Simulation summary

Formula & Space group & System & Functional & Remark & Result & experiment \\
\hline
AlTaC2 & P63mc & - & r2SCAN meta-GGA & - & reciprocal of the direction-averaged inverse hole effective mass 0.699 mₑ & - \\
Cu2InAlO4 (copper indium aluminum oxide) & P-3m1, No. 164 & ε_[1-100] = +3.6%, uniaxial & MACE-MPA-0+D3(BJ) (machine-learned potential) & without LO-TO splitting & highest-frequency Γ mode without LO–TO splitting 729 1/cm & - \\
C54 TiGe2 & Fddd & +1.8% shear strain between [010] and [001] & GGA-PBEsol & - & theoretical Eg 0.00 eV & unstrained TiGe2 (Fddd): band gap = 0 eV (metallic, no gap) \\
NaAgCl2 (sodium silver chloride) & R3m, No. 160 & - & PET-OMat-S+D3(BJ) (machine-learned potential) & - & formation energy from the elements -1.25 eV/atom & - \\
MgZn5O6 & Cm & -1.6% biaxial strain in the (001) plane & SevenNet-l3i5 (machine-learned potential) & - & energy difference ΔE with respect to the unstrained lattice 3.303 meV/atom; mean in-plane stress (negative in compression) -2.689 GPa & - \\
RbBaInP2 (rubidium barium indium phosphide) & P-4m2, No. 115 & - & PET-MAD-S 1.6 (machine-learned potential) & - & volume per atom 40.9 A^3/atom & - \\
MoWSSe3 & P3m1, No. 156 & - & rev-vdW-DF2 & - & theoretical direct gap Eg,dir 0.973 eV & - \\
MoReTe4 (molybdenum rhenium telluride) & P-6m2, No. 187 & - & GGA-PBE & - & net magnetic moment μ 0.07 Bohr magnetons per atom & - \\
BaSrCaMgSi2O8 & P3m1, No. 156 & ε_[0001] = +3%, uniaxial & rigid-ion Morse (force field) & - & volume per atom 13.4 A^3/atom & - \\
Cs2BrI & P4/mmm & - & PET-OMAD-S (machine-learned potential) & without LO-TO splitting & highest-frequency Γ mode without LO–TO splitting 76 1/cm & - \\
MgGa2As2 (magnesium gallium arsenide) & Cmmm, No. 65 & - & GGA-PBE & doubtful & DOS within ~0.2 eV of EF 0.362 states/eV per atom & - \\
Ti2VCN2 & C2, No. 5 & Imm2 ordering & GGA-PBE & - & DOS within ~0.4 eV of EF 0.478 states/eV per atom; energy difference ΔE with respect to the Immm ordered configuration -2.260 meV/atom & - \\
RuCo2Ni2Si10 (ruthenium cobalt nickel silicide) & R-3m, No. 166 & - & GGA-PBEsol & - & formation energy from the elements -0.50 eV/atom & - \\
NaLi7O4 & Cm & -0.5% biaxial strain in the (010) plane & GGA-PBEsol & - & electron band mass 0.66 mₑ & - \\
SnGe & F-43m & - & PET-OMat-S (machine-learned potential) & - & volume per atom 30.0 A^3/atom & - \\
Ti2CAl & R-3m, No. 166 & under 2 GPa & r2SCAN meta-GGA & - & theoretical Eg 0.00 eV & Ti2CAl (MAX phase, P63/mmc) at ambient pressure: band gap = 0 eV (a metal, no gap) \\
CsCdCl3 (cesium cadmium chloride) & R-3m, No. 166 & - & SevenNet-0 (machine-learned potential) & - & volume per atom 32.0 A^3/atom & CsCdCl3 (P63/mmc): volume = 29.21 Å³/atom (diffraction) \\
Sn3S4Se2 & P3m1, No. 156 & under biaxial strain of +3.6% in the (0001) plane & PBE+D3(BJ) & - & perpendicular strain ε⊥ along the (0001) normal -4.076 % & - \\
LiAg6Cd & P4/mmm & - & AM05 & - & frequency of the lowest Γ-point optical mode (negative values denote imaginary frequencies) 85.61 1/cm & - \\
ordered SnS0.5Se0.5 & R-3m, No. 166 & in the Pb2SSe lattice & GGA-PBEsol & - & average distance from each atom to its closest neighbor 2.982 Å; mean distance between the tin site and the 6 closest atoms 3.002 Å & - \\
TiVC2 (titanium vanadium carbide) & P4/mmm, No. 123 & - & r2SCAN meta-GGA & - & DOS within ~0.2 eV of EF 0.418 states/eV per atom; ⟨vF⟩ 4.504 10⁵ m/s & - \\
AlB3P4 & P-43m & - & HSE06 hybrid DFT & - & theoretical Eg 1.72 eV & - \\
In6P5As & C222, No. 21 & -2.4% biaxial (001) strain at constant perpendicular cell length & r2SCAN meta-GGA & without LO-TO splitting & highest-frequency Γ mode without LO–TO splitting 354 1/cm & - \\
BaSrZr2O6 (barium strontium zirconium oxide) & Pmm2, No. 25 & - & SevenNet-l3i5 (machine-learned potential) & without LO-TO splitting & highest-frequency Γ mode without LO–TO splitting 720 1/cm & - \\